{"compound": "tetragonal Au2PdGa", "space_group": "P4/mmm", "method": "r²SCAN", "formation energy [eV/atom]": -0.23}
{"compound": "tetragonal LiPd2In", "space_group": "I4/mmm", "method": "r²SCAN", "formation energy [eV/atom]": -0.63}
{"compound": "tetragonal Sc6RuCu", "space_group": "I4/mmm", "method": "r²SCAN", "formation energy [eV/atom]": -0.21}
{"compound": "Na3CdSbSe4", "space_group": "P21/c", "method": "r2SCAN+rVV10", "formation energy [eV/atom]": -0.94}
{"compound": "Ag2S", "space_group": "P4/nmm", "method": "r2SCAN+rVV10", "formation energy [eV/atom]": -0.07, "measured": "Ag2S (α): formation enthalpy = -32.6 kJ/mol (298.15 K)"}
{"compound": "tetragonal ScHfP2", "space_group": "I41/amd", "method": "r²SCAN", "formation energy [eV/atom]": -1.57}
{"compound": "tetragonal Ca2MgAg3Sn4", "space_group": "P-4m2", "method": "r²SCAN", "formation energy [eV/atom]": -0.34}
{"compound": "hexagonal CaAg2", "space_group": "P6/mmm", "method": "r²SCAN", "formation energy [eV/atom]": -0.25, "measured": "CaAg2 (KHg2 type, Imma): formation enthalpy = -72.31 kJ/mol (solution calorimetry)"}
{"compound": "orthorhombic Sr4Al3Si", "space_group": "Pmm2", "method": "r²SCAN", "formation energy [eV/atom]": -0.30}
{"compound": "monoclinic Sr3Pd2As4", "space_group": "C2/m", "method": "r²SCAN", "formation energy [eV/atom]": -1.05}
{"compound": "monoclinic Ag3ZnF7", "space_group": "Cm", "method": "r²SCAN", "formation energy [eV/atom]": -1.58}
{"compound": "monoclinic YCu2Se3", "space_group": "C2/m", "method": "r²SCAN", "formation energy [eV/atom]": -0.94}
{"compound": "triclinic C28H29ClCuN3O4", "space_group": "P1", "method": "r2SCAN+rVV10", "formation energy [eV/atom]": -0.05}
{"compound": "Hf3Co8Pd", "space_group": "R3m", "method": "r²SCAN", "formation energy [eV/atom]": -0.28}
{"compound": "tetragonal Ca2PtZn4Ga3", "space_group": "P-4m2", "method": "r²SCAN", "formation energy [eV/atom]": -0.46}
{"compound": "orthorhombic C19H12N2O2", "space_group": "C2221", "method": "r2SCAN+rVV10", "formation energy [eV/atom]": -0.06}
{"compound": "PbAu2F8", "space_group": "I422", "method": "r²SCAN", "formation energy [eV/atom]": -1.62}
{"compound": "InSb2Se", "space_group": "R3m", "method": "r2SCAN+rVV10", "formation energy [eV/atom]": -0.25}
{"compound": "tetragonal AgZn5Ga2", "space_group": "I4/mmm", "method": "r²SCAN", "formation energy [eV/atom]": 0.07}
{"compound": "orthorhombic Ca3Ag5Ga6", "space_group": "Immm", "method": "r²SCAN", "formation energy [eV/atom]": -0.30}
{"compound": "orthorhombic ordered Rb0.5Li0.5NdS2", "space_group": "Cmcm", "method": "r2SCAN+rVV10", "formation energy [eV/atom]": -2.11}
{"compound": "monoclinic Ho2(CO3)(OH)4", "space_group": "P21/c", "method": "r2SCAN+rVV10", "formation energy [eV/atom]": -2.31}
{"compound": "BaSr3Zr4Se12", "space_group": "Pm", "method": "r2SCAN+rVV10", "formation energy [eV/atom]": -1.91}
{"compound": "trigonal CuIr2O6", "space_group": "P321", "method": "r²SCAN", "formation energy [eV/atom]": -0.77}